First-principles data

DFT-PBEsol run on rock-salt silver(I) bromide finished: polycrystalline longitudinal sound velocity = 3.117 km/s, speed of sound (shear waves, polycrystal) = 1.241 km/s, ΘD (elastic) = 147.6 K; vs measured: longitudinal speed of sound 3.06 km/s (low temperature, LA phonon velocity near zone centre), Debye temperature 140 K (calorimetric)
DFT-r2SCAN run on Ba2AlGaSi2H2 [Cm] finished: calculated bandgap = 0.75 eV
DFT-PBEsol run on hcp cadmium metal [No. 194] finished: lattice constant a = 2.959 Å, c lattice constant = 5.541 Å, ρ = 8.887 g/cm3, average nearest-neighbour interatomic distance = 2.959 Å, mean bond length at the Cd site for 12-fold coordination = 3.107 Å; vs measured: a = 2.98, c = 5.62 Å (hexagonal), density 8650 kg/m³ (hcp, 293 K)
DFT-PBEsol run on bcc lithium metal, ε_biax = -0.8% in the (001) plane finished: density of electronic states g(E) within roughly 0.2 eV on either side of the Fermi level = 0.481 states/eV per atom, ⟨vF⟩ = 8.367 10⁵ m/s, direction-averaged Drude plasma frequency = 6.713 eV, basal-plane Drude plasma energy ħω_p = 6.721 eV, Drude ħω_p (c-axis component) = 6.698 eV, (ρλ)_avg over directions = 9.432 10⁻¹⁶ Ω m²; vs measured: unstrained Li (Im-3m): plasma energy 6.4 eV (Drude fit to optical data), plasma energy 6.4 eV (by fitting optical data)
DFT (LDA) run on PtHg2 [P4/mmm] finished: heat of formation = -0.14 eV per atom; vs measured: formation enthalpy -44.4 kJ/mol (quoted)
PET-OMAD-S (machine-learned potential) run on chalcopyrite CuGaSe2 [I-42d] finished: K0 = 67 GPa; vs measured: bulk modulus 71 GPa (chalcopyrite)
WC run on Ruddlesden-Popper strontium orthotitanate, ε_biax = -3% in the (001) plane (remark: doubtful) finished: conduction-band effective mass = 0.53 m_0
PBE+rVV10L run on BN [P-6m2] finished: V/N = 9.2 Å3/atom; vs measured: BN (F-43m): volume 5.91 Å³/atom (diffraction)
DFT-PBEsol run on Cd3O4Sr [No. 221] finished: V/N = 14.0 Å3/atom
DFT-PBEsol run on Zr2HfCN2 [I4/mmm] finished: K0 = 265 GPa
DFT-PBEsol run on beta-lithium aluminide, ε_biax = -1% in the (001) plane finished: ρ = 1.800 g/cm3, average nearest-neighbour interatomic distance = 2.729 Å, distance from aluminum to the closest atom in its first coordination shell = 2.729 Å, longest Al–neighbour distance in the first coordination sphere = 2.729 Å, strain along the (001) plane normal = 1.175 %; vs measured: unstrained LiAl (δ, cubic, Fd-3m): density 1.725 g/cm³
DFT (LDA) run on ScPd2Ga [Fm-3m] finished: V/N = 15.1 Å3/atom; vs measured: volume 15.97 Å³/atom (diffraction)
PET-MAD-S 1.6 (machine-learned potential) run on Al3N2P [No. 156] finished: V/N = 13.2 Å3/atom
Vashishta (force field) run on β-cristobalite silicon dioxide [No. 122], under uniaxial strain of -2% in the [001] direction finished: V/N = 14.4 Å3/atom; vs measured: unstrained SiO2 (P3221): volume 12.57 Å³/atom (diffraction)
DFT-PBE run on AlIn [P4/mmm] finished: density of electronic states g(E) within roughly 0.4 eV on either side of the Fermi level = 0.443 states/eV per atom
DFT-PBE run on rutile stannic oxide, ε_biax = +1.5% in the (001) plane finished: V/N = 12.8 Å3/atom; vs measured: unstrained SnO2 (P42/mnm): volume 11.92 Å³/atom (diffraction)
DFT-PBE run on CsCl-type rubidium chloride finished: Hill-averaged shear modulus GH = 8.41 GPa, Hill Young's modulus EH = 21.58 GPa, second-order elastic constant C11 = 39.43 GPa, second-order elastic constant C12 = 5.17 GPa, second-order elastic constant C44 = 5.00 GPa; vs measured: RbCl (Fm-3m): shear modulus 7.4 GPa (polycrystal, 298 K); RbCl (NaCl structure, Fm-3m): Young's modulus 19.73 GPa (polycrystal, 298 K, Voigt-Reuss-Hill average of single-crystal constants, from single-crystal elastic constants)
MACE-MPA-0 (machine-learned potential) run on AlAs2B [No. 160], ε_biax = +1.6% in the (0001) plane finished: strain-induced change in total energy = 4.063 meV atom⁻¹, mean biaxial stress (tension positive) = 2.106 GPa
DFT-PBE run on W5Ti3 [R32], on the lattice of W5Mo3 finished: density of electronic states g(E) within roughly 0.2 eV on either side of the Fermi level = 1.123 states/eV per atom
PW91 run on Ca3PbTe4 [No. 221] finished: hole effective mass (harmonic mean over directions) = 0.140 m_0
DFT-PBEsol run on HfZrCAs [P3m1] (remark: doubtful) finished: ρ(300 K) = 98.1 μΩ-cm
DFT-r2SCAN run on CuTaW2 [No. 99] finished: V/N = 15.4 Å3/atom
LAK run on As2CaMg2 [No. 164], pressure: 3 GPa finished: V/N = 22.4 Å3/atom; vs measured: As2CaMg2 (P-3m1) at ambient pressure: volume 23.26 Å³/atom (diffraction)
DFT-PBEsol run on B2GaN2P [No. 119], ε_biax = +2.4% in the (001) plane finished: V/N = 9.9 Å3/atom